Ta3Te4 in P63/m / r2SCAN meta-GGA / bulk modulus 66 GPa
Zr2CdAl in P4/mmm / r2SCAN meta-GGA / bulk modulus 102 GPa
Ca2CrTaO6 in No. 14 / r²SCAN+U / bulk modulus 185 GPa
V5GaC2 in No. 71 / r2SCAN meta-GGA / bulk modulus 230 GPa
Zr2Ga3 in No. 43 / r2SCAN meta-GGA / bulk modulus 122 GPa
AlWO4 in No. 12 / r2SCAN meta-GGA / bulk modulus 266 GPa
FeAg in No. 123 / r2SCAN meta-GGA / bulk modulus 128 GPa
CaY7Cr8Te8O48 in P-1 / r²SCAN+U / bulk modulus 156 GPa
YTi4N5 in R-3m / r2SCAN meta-GGA / bulk modulus 263 GPa
Zn2SnO4 in No. 148 / r²SCAN+rVV10 / bulk modulus 108 GPa [lab value: Zn2SnO4 (inverse cubic spinel, Fd-3m): bulk modulus = 150 GPa (300 K, high-pressure synchrotron powder XRD)]
Nb2C in No. 164 / r2SCAN meta-GGA / bulk modulus 231 GPa
Pb15Zr16RuO48 in No. 1 / r2SCAN meta-GGA / bulk modulus 110 GPa